## C14H14N4O6 (P-1), -1.5% uniaxial strain along [100]
r2SCAN+D3(BJ) results
remark: doubtful: two programs disagree under rVV10
unit cell dimension a: 3.584 Å
expt.: C14H14N4O6 (P-1): a = 3.671, b = 7.603, c = 12.478 Å (single crystal, 100 K, single-crystal X-ray diffraction, on the paper's own axes)

## Sr2SnH8 (C2/m)
HSE06 hybrid DFT results
unit cell dimension a: 9.882 Å
lattice parameter b: 7.536 Å
c-axis lattice parameter: 4.612 Å
calculated density: 3.097 g/cc
average nearest-neighbor distance: 2.054 Å
angle between the a and c axes of the conventional cell: 109.4 °

## GaIn4AsSb4 (R3m), +1.5% uniaxial strain along [0001]
r2SCAN meta-GGA results
unit cell dimension a: 4.510 Å
c-axis lattice parameter: 56.29 Å
calculated density: 5.482 g/cc
average nearest-neighbor distance: 2.755 Å
shortest In–X distance (X in the first shell): 2.667 Å
maximum distance from In to its first-shell neighbors: 2.850 Å

## O'3-NaNiO2 (C2/m)
r2SCAN meta-GGA results
unit cell dimension a: 5.325 Å
lattice parameter b: 2.828 Å
c-axis lattice parameter: 5.537 Å
calculated density: 4.843 g/cc
average nearest-neighbor distance: 2.001 Å
angle between the a and c axes of the conventional cell: 110.8 °
expt.: a = 5.321, b = 2.844, c = 5.582 Å (powder diffraction, on the paper's own axes), density 4.72 g/cm³ (monoclinic low-temperature form)